First-principles data

compound	symmetry	case	functional	remark	theoretical smallest valence-to-conduction band gap at the same k-point [eV]	experimental value
InGaO₃	I4/mcm	-	PBE0@PBE	-	2.344	InGaO3 (β-Ga2O3 type, C2/m): band gap = 3.3 eV (approximate)
rock-salt lithium chloride	-	-	GW (G0W0 from LDA)	-	9.046	band gap = 9.4 eV
TiPtS₄	P2/m	-	r2SCAN+D3(BJ)	-	0.797	-
WMoTe4	-	sheet, +0.8% biaxial strain in its plane	GLLB-SC	doubtful: the k-points may have missed a band edge, or a crossing of bands	1.363	-